Simulation summary

Calculations on V<sub>Sn</sub> (q = 0) in PtSnZrS<sub>6</sub> [Cm, monoclinic] (36-atom simulation cell, with respect to the elemental phases) with r2SCAN (remark: doubtful: it includes the strain energy of another functional's geometry) yield a defect formation energy of 3.93 eV. With r²SCAN+SOC, we obtain for the (110) surface of PtPd4Cu4 [I4/mmm] (11.4 Å film) a density of states within about 0.2 eV of the Fermi energy of 0.776 states/eV per atom. Calculations on Vac<sub>V</sub> (q = 0) in VCu<sub>3</sub>S<sub>4</sub> [I-42m, tetragonal] (32-atom simulation cell) with revTPSS (remark: doubtful: the moment doesn't fit the electron count, so bands are partly filled on this k-mesh) yield a cell spin magnetic moment of 0.565 Bohr magnetons and a maximum site-projected spin moment of 0.029 Bohr magnetons. Calculations on the (110) surface of Cu2O3 [Fdd2] (14.9 Å film) with r²SCAN+rVV10 yield an ionization potential (IP) of 7.24 eV. With r2SCAN, we obtain for the (110) surface of YScRuAg [P4mm] (11.7 Å film) a surface energy of 1.38 J/m^2. Calculations on the (100) face of Zn<sub>2</sub>Ni<sub>4</sub>La [I4/mmm, tetragonal] (9.3 Å thick film) with WC (remark: doubtful: it includes the strain energy of another functional's geometry) yield a surface energy of 2.17 J/m^2. With LDA, we obtain for Co5Cu2 [P3m1] a density of states within about 0.4 eV of the Fermi energy of 0.990 states/eV per atom, a spin polarisation near the Fermi level of -36.81 % and a maximum site-projected spin moment of 1.534 Bohr magnetons. With r2SCAN, we obtain for Sn<sub>S</sub> (q = 0) (site 1 of 2) in SnCdCu<sub>2</sub>S<sub>3</sub>Se [Cm, monoclinic] (32-atom simulation cell) an average outward relaxation of the first-neighbor shell around the defect of 0.248 Å and a maximum host-atom displacement of 0.563 Å. Calculations on Sb<sub>i</sub> (q = 0) in AlGa<sub>3</sub>In<sub>2</sub>Sb<sub>6</sub> [Pm, monoclinic] (24-atom simulation cell, with respect to the elemental phases) with PBEsol yield a defect formation energy of 2.29 eV. With OFR2, we obtain for Fe<sub>Ni</sub> in In<sub>5</sub>Ni<sub>2</sub>Zr [C2/m, monoclinic] (on 1 of 8 sublattice sites) (remark: doubtful: it includes the strain energy of another functional's geometry) a substitutional energy of 0.93 eV. Calculations on CdSr<sub>2</sub>As<sub>2</sub> [Cmc2<sub>1</sub>, orthorhombic] with r2SCAN yield a cell length a of 4.461 Å, a lattice constant b of 16.96 Å and a lattice parameter c of 7.665 Å. Experimentally, it has a = 4.446, b = 16.904, c = 7.588 Å (single crystal, single-crystal X-ray diffraction, on the paper's own axes). Calculations on Cd<sub>Mn</sub> in MnCuTe<sub>2</sub> [P-4m2, tetragonal] (25% Cd substitution) with PBEsol+DMFT yield a largest lasting magnetic moment of any d shell in the paramagnetic regime of 4.169 Bohr magnetons and a largest unscreened (instantaneous) d-shell local moment of 4.242 Bohr magnetons.